Calculated properties

DFT-HSE06 gives B-O5Ta2 a theoretical smallest direct gap of 4.853 eV. In experiments on O5Ta2 (Amm2), the band gap is 4.0 eV (powder, diffuse reflectance).
optB86b-vdW predicts that C6H5BrN2 (P-1) has a theoretical smallest direct gap of 1.881 eV.
DFT-HSE06 gives triclinic Ba2MnN3 (P-1) a theoretical smallest direct gap of 1.529 eV and a largest atomic spin magnetic moment of 1.587 μB.
DD-r2SCANH gives orthorhombic CaGeO4Sr (Cmcm) a theoretical smallest direct gap of 5.856 eV.